crystal & symmetry & system & functional & remark & result & experiment \\
\hline
Cs5AuO2S & P4/mmm & - & HSE06 & - & ρ 4.604 g/cm3; mean nearest-neighbour distance 2.724 Å; lattice constant a 5.868 Å; lattice parameter c 9.697 Å; average S-site bond length (12 nearest neighbors) 3.929 Å & - \\
TaMo2B2 & P4/mbm & +2.4% biaxial strain in the (001) plane & r2SCAN+SOC & - & volume 12.2 Å^3/atom & - \\
Pd$_{3}$Co & #194 & under biaxial strain of +0.75% in the (0001) plane & r2SCAN & - & magnetization M 0.79 μB per atom & unstrained Pd3Co (alloy, Fm-3m): saturation moment per atom 0.85 μB (magnetic induction) \\
In$_{3}$B$_{4}$N$_{4}$P$_{3}$ & #160 & - & r2SCAN+rVV10 & - & volume 12.7 Å^3/atom & - \\
Cs$_{4}$AuH$_{3}$ & #25 & - & TPSSh & doubtful: it includes the strain energy of another functional's geometry & ΔE relative to the Pmmm configuration 0.010 meV atom⁻¹ & - \\
Fe$_{2}$CoAlC & #123 & external pressure of 3 GPa & PBEsol & - & volumetric strain -1.235 % & - \\
MgZnSn & #194 & - & PBEsol & - & bulk modulus K 57 GPa & - \\
C$_{5}$H$_{8}$BrIN$_{2}$OTe & #2 & - & HLE16 & doubtful & direction-averaged hole mass m$_{h}$ (harmonic mean) 4.551 m_e & - \\
C$_{10}$H$_{10}$Br$_{2}$N$_{2}$Pd & #12 & - & rVV10 & - & volume 11.8 Å^3/atom & - \\
Sr$_{3}$LiPd$_{3}$ & #63 & strained +5.4% in shear between [010] and [100] & LDA & - & DOS within ~0.4 eV of E$_{F}$ 0.418 states/eV per atom & - \\
Ti2MoWPt2Al10 & Fmm2 & at 5 GPa & PBEsol & - & volume 14.5 Å^3/atom & - \\
La$_{4}$NbSe$_{2}$S & #69 & constrained to the La$_{4}$SbSe$_{2}$S lattice & PBEsol+DMFT & - & maximum long-time d-shell magnetic moment in the paramagnetic phase 1.409 μ_B; maximum short-time (τ = 0) d-shell moment 2.251 μ_B & - \\
Sc$_{2}$MnPt$_{9}$ & #139 & ordering with I4/mmm symmetry, 67% of pairs unlike & r2SCAN+rVV10 & not the ground state; doubtful: it includes the strain energy of another functional's geometry & formation energy from the elements -0.90 eV/atom & - \\
CsCN & #160 & - & PBEsol & - & electron effective mass 0.70 m_e & - \\
La$_{2}$MnZnAs$_{2}$S$_{2}$ & #115 & under biaxial strain of +0.5% in the (100) plane & PBEsol+DMFT & - & maximum long-time d-shell magnetic moment in the paramagnetic phase 4.577 μ_B; maximum short-time (τ = 0) d-shell moment 4.627 μ_B & - \\
Fe4CoNi15 & P4/mmm & - & MEAM (force field) & - & Hill shear modulus 93.61 GPa; polycrystalline Young's modulus (Hill) 240.6 GPa; elastic modulus C$_{11}$ 281.1 GPa; elastic modulus C$_{12}$ 139.2 GPa; elastic modulus C$_{13}$ 139.0 GPa; elastic modulus C$_{33}$ 282.2 GPa & - \\
Ti$_{3}$PtS$_{8}$ & #166 & - & PET-OMat-S+D3(BJ) (machine-learned potential) & - & frequency of the lowest Γ-point optical mode (negative values denote imaginary frequencies) -122.9 cm^-1 & - \\
Ga$_{4}$Al$_{4}$P$_{5}$As$_{3}$ & #25 & - & PET-OMat-S (machine-learned potential) & - & volume 21.9 Å^3/atom & - \\
Ag3C & P6322 & - & r2SCAN & - & formation energy from the elements 0.97 eV/atom & - \\
Co$_{4}$FePtNi$_{12}$ & #2 & - & HSE12 & - & DOS within ~0.4 eV of E$_{F}$ 0.178 states/eV per atom; DOS spin polarization near E$_{F}$ 7.06 %; maximum spin magnetic moment on a single atom 3.408 μ_B & - \\
Ti$_{2}$Ta$_{2}$W$_{2}$C$_{3}$ & #12 & - & r2SCAN & - & volume 13.0 Å^3/atom & - \\
Mg$_{7}$Se$_{5}$Te$_{2}$ & #160 & - & r2SCAN & - & direction-averaged hole mass m$_{h}$ (harmonic mean) 0.552 m_e & - \\
anticotunnite Mg$_{2}$Ge & - & under biaxial strain of +0.8% in the (001) plane & r2SCAN & - & volume 20.1 Å^3/atom & - \\
HfZrSi$_{4}$C$_{6}$ & #8 & under biaxial strain of +2% in the (001) plane & TASK & - & direction-averaged hole mass m$_{h}$ (harmonic mean) 0.930 m_e & - \\